r2SCAN gives CaTa<sub>2</sub>O<sub>6</sub>(11-22) surface (P-3) a surface energy per unit area of 1.0 J m⁻².
r²SCAN+D4 predicts that Pt<sub>3</sub>AsTe (R-3m) has a volume of 19 Å³/atom.
r2SCAN predicts that Cs<sub>2</sub>Al<sub>2</sub>OSe<sub>3</sub>(210) surface (P-1) has a surface energy per unit area of 0.2 J m⁻².
r²SCAN+rVV10 gives Sr4Sb2Se (Pbam) an E<sub>form</sub> of -1.5 eV atom⁻¹.
HSE06 gives Cd<sub>3</sub>BeSe<sub>4</sub> (P-43m) a N<sub>v</sub>*K* for holes (HSE06) of 2.1, a smallest eigenvalue of the HSE06 hole effective mass tensor of 1.18 m0, a HSE06-calculated hole mass m<sub>h</sub> along the highest-mass direction of 1.18 m0, a smallest HSE06-calculated vertical energy distance from the hole band to the next band near the VB edge of 0.00 eV, an assured HSE06 complexity factor for holes of 2.1 and an assured HSE06 hole DOS effective mass of 1.92 m0.
r²SCAN0 predicts that Ca9Hg11O20 (P-1) has a net magnetic moment μ of 0.0 μ_B/atom.
r2SCAN gives HfSnO<sub>4</sub>(102) surface (P2<sub>1</sub>2<sub>1</sub>2) a surface energy per unit area of 1.7 J m⁻².
r2SCAN predicts that Cs<sub>4</sub>GaAlBi<sub>4</sub> (P2<sub>1</sub>/m) (temperature: 300) has a highest principal lattice thermal conductivity (LTC) at room temperature from an r2SCAN phonon BTE calculation of 0.35 W m-1 K-1, a κ<sub>L</sub> (avg., isotopically pure, 300 K, r2SCAN-BTE) of 0.27 W m-1 K-1, a Γ<sub>4ph</sub>/Γ<sub>total</sub> of heat-carrying phonons at room temperature (r2SCAN, BTE) of 16.6 %, a phonon mean free path at 50% cumulative lattice thermal conductivity at room temperature (BTE, r2SCAN) of 17.2 nm, a BTE-calculated LTC along the a axis at room temperature using r2SCAN of 0.21 W m-1 K-1 and a r2SCAN lattice thermal conductivity κ<sub>L</sub> in the b direction at room temperature from the phonon Boltzmann equation of 0.25 W m-1 K-1.
r2SCAN predicts that Fe<sub>3</sub>GePo<sub>2</sub> (P6<sub>3</sub>/mmc) has an elastic shear modulus of 16 GPa and a Young's modulus E of 43 GPa.
derived from AMSET without the carriers' screening of phonons (r²SCAN's bands fitted to HSE06's, with spin-orbit coupling), and from the phonons' Boltzmann equation (r²SCAN) gives GaRh<sub>3</sub>O<sub>6</sub> (Pc) (temperature: 300) a ZT_max (n-type, T = 900 K, κ<sub>ph</sub> scaled from 300 K) of 0.16.
r2SCAN predicts that TbPoF (P2<sub>1</sub>3) has a high-frequency dielectric constant ε<sub>∞</sub> (r2SCAN) of 7.89.
r2SCAN predicts that B2 PdCu(110) surface (Pm-3m) has a surface energy per unit area of 1.6 J m⁻².
AMSET without the carriers' screening of phonons (r²SCAN's bands fitted to HSE06's, with spin-orbit coupling) predicts that BiNb<sub>3</sub>SbTe<sub>5</sub> (Fmm2) (temperature: 600, bands: hse06, carriers: holes, doping: 19) has a μ<sub>h</sub> (AMSET, 600 K) of 67 cm²/Vs, a second-best-axis μ<sub>p</sub> at 600 K computed with AMSET of 63 cm²/Vs, a Fröhlich scattering fraction for holes in the impurity-free crystal at 600 K of 89 %, a hole POP scattering rate at 600 K (undoped crystal) of 20.3 per ps, an AMSET-calculated mobility at 600 K for a hole concentration of 10¹⁹ cm⁻³ of 53 cm²/Vs and a p-type conductivity at p = 10¹⁹ cm⁻³ and 600 K (AMSET) of 85 S/cm.
r2SCAN gives Li2La2Pr4Ga (I4/mmm) a density ρ of 5.40 g cm⁻³, a formation energy with respect to competing phases of 47 meV/atom and an electronic density of states at the Fermi level N(E<sub>F</sub>) of 0.81 per eV per atom.
HSE06 predicts that PbZrO<sub>3</sub> (P2<sub>1</sub>/c) has a volume of 16 Å³/atom. In the lab, PbZrO3 (Pbam) shows a volume of 14.27 Å³/atom (100 K, diffraction).
r2SCAN predicts that HfZrRuPtSnTe(100) surface (Pmm2) (remark: may be polar) has a surface energy per unit area of 1.6 J m⁻².
Boltzmann equation in r²SCAN+rVV10 predicts that ScSbTe3 (R3m) (temperature: 300) has an average lattice thermal conductivity at room temperature from the Boltzmann transport equation with r2SCAN of 2.79 W m-1 K-1, a lattice thermal conductivity along the least conductive direction at room temperature (dispersion-corrected r2SCAN) of 1.21 W m-1 K-1, an anisotropy factor κ<sub>lat</sub>(max)/κ<sub>lat</sub>(min) at room temperature from the BTE with the r2SCAN meta-GGA of 2.97, a r2SCAN+vdW average phonon linewidth-to-frequency ratio at room temperature of 1.7 % and a ratio of coherence conductivity κ<sub>c</sub> to total lattice thermal conductivity κ<sub>L</sub> at room temperature (BTE with the r2SCAN functional) of 2.09 %.
r²SCAN with spin-orbit coupling gives SrHfSe<sub>3</sub> (P6<sub>3</sub>/mmc) an E<sub>inv</sub> (r2SCAN, negative for inverted bands) of 0.08 eV.
r²SCAN+U gives Rb<sub>3</sub>CuO<sub>2</sub> (P2<sub>1</sub>/c) a net magnetic moment μ of 0.0 μ_B/atom.
r²SCAN+U gives BaCo(SO<sub>4</sub>)<sub>2</sub> (P-3) a largest atom-resolved magnetic moment of 2.66 Bohr magnetons, a saturation magnetisation μ_0M_s of 0.00 T and a FM stabilisation energy against the most favourable competing order of -1 meV per magnetic atom.
r2SCAN gives Ni<sub>3</sub>H<sub>4</sub> (Pm-3m) a volume of 6 Å³/atom.
G₀W₀@HSE06 predicts that Zn<sub>2</sub>Sc<sub>3</sub>SbS<sub>8</sub> (R-3m) (start: HSE06, carriers: holes) has a hole mass m<sub>h</sub> at the G_0W_0 level (min. over directions) of 0.37 m0, a one-shot GW effective mass of holes in the heaviest direction of 1.26 m0, an assured m*<sub>DOS</sub>,h (G₀W₀) of 3.56 m0, a G0W0 Fermi surface complexity factor for holes of 11.5 and an assured hole complexity factor (G0W0) of 11.5.
r2SCAN predicts that the (100) surface of Sc3Al8Ge (C2/m) has a surface energy per unit area of 1.2 J m⁻².
r²SCAN with the coupling to phonons predicts that BaGe (Cmcm) (spin-orbit: if heavy) has a linear specific heat coefficient γ<sub>el</sub> (r2SCAN, incl. any SOC correction) of 1.38 mJ/(mol K²).
Boltzmann equation in PET-MAD, on a structure that the potential relaxed and DFT didn't gives TiNiSn (F-43m) (temperature: 300) a wave-like tunneling fraction of κ<sub>L</sub> at room temperature from the Boltzmann transport equation with a machine learning potential of 0.53 %, a four-phonon scattering rate normalized to the total rate for heat-carrying phonons at room temperature (BTE with MLP force constants) of 6.4 %, a thermal-conductivity-weighted median phonon mean free path at room temperature from the BTE with a machine-learning interatomic potential of 79.0 nm, a lattice thermal conductivity along the a axis at room temperature from the Boltzmann transport equation with a machine learning interatomic potential of 16.08 W m-1 K-1, a phononic thermal conductivity κ<sub>ph</sub> parallel to the crystallographic b axis at room temperature from the BTE with a machine learning potential (MLP) of 16.08 W m-1 K-1 and a κ<sub>ph</sub> ∥ c (300 K, BTE, ML potential) of 16.08 W m-1 K-1. Experiment gives it a thermal conductivity of 8 W/(m K) (half-Heusler, polycrystal, 298 K, approximate, total, arc melted and annealed, steady state) and a thermal conductivity of 9.3 W/(m K) (300 K).
Boltzmann equation in PET-MAD, on a structure that the potential relaxed and DFT didn't predicts that LiAg3Ni3O8 (R-3m) (temperature: 300) has an average κ<sub>L</sub> at room temperature (MLIP, BTE) of 19.11 W m-1 K-1, a lattice contribution to the thermal conductivity at room temperature, maximum over all directions (Boltzmann transport, machine-learnt potential) of 23.82 W m-1 K-1, a LTC in the most thermally resistive direction at room temperature from the phonon Boltzmann equation with MLIP force constants of 16.75 W m-1 K-1, a lattice thermal conductivity anisotropy ratio κ<sub>max</sub>/κ<sub>min</sub> at room temperature (BTE, machine-learned potential) of 1.42, an isotopically pure mean κ<sub>L</sub> at room temperature (MLIP, BTE) of 19.70 W m-1 K-1 and a mean relative phonon linewidth at room temperature (BTE, machine-learning potential) of 0.88 %.
r²SCAN+rVV10 gives Na2S3 (C2) a calculated VBM–CBM gap of 1.4 eV.
r²SCAN+rVV10 predicts that HfZrSe<sub>2</sub>S<sub>4</sub>(101) surface (Pm) has a surface energy per unit area of 0.3 J m⁻².
r2SCAN predicts that NdPdSb2 (P4/nmm) has a current spin polarisation (positive for majority spin) of 0.00 %, a minimum directional plasma frequency of 2.32 eV, a ħω_p (largest principal component) of 4.40 eV, a resistivity–MFP product of 18.3 10⁻¹⁶ Ω m², a ρλ along the best axis of 14.1 10⁻¹⁶ Ω m² and a worst-axis ρλ product of 44.4 10⁻¹⁶ Ω m².
HSE06 gives Mg<sub>2</sub>CuAgSb<sub>2</sub> (I-4c2) a calculated smallest direct gap of 0.62 eV.
r2SCAN predicts that Ir<sub>2</sub>Pt<sub>6</sub>BeSi<sub>3</sub>(11-23) surface (R3m) has a surface energy per unit area of 2.1 J m⁻².
HSE06 gives TlAgZn2As2S6 (I222) a calculated smallest direct gap of 2.52 eV.